{"formula": "Ce3Ga3Ge2O10S3", "sg": "P-62c", "xc": "optB88-vdW", "volume [Å³ per atom]": 15.8}
{"formula": "rock-salt YbSe", "experiment": "volume 26.09 Å³/atom (diffraction)", "xc": "r2SCAN meta-GGA", "volume [Å³ per atom]": 24.5}
{"formula": "monazite-type SmPO₄", "experiment": "volume 11.76 Å³/atom (diffraction)", "xc": "HSE06+D3", "volume [Å³ per atom]": 11.6}
{"formula": "D024 HfPd₃", "sg": "#194", "experiment": "formation enthalpy -354 kJ/mol, or -0.917 eV per atom", "xc": "vdW-DF3-opt2", "E_f [eV per atom]": -0.90}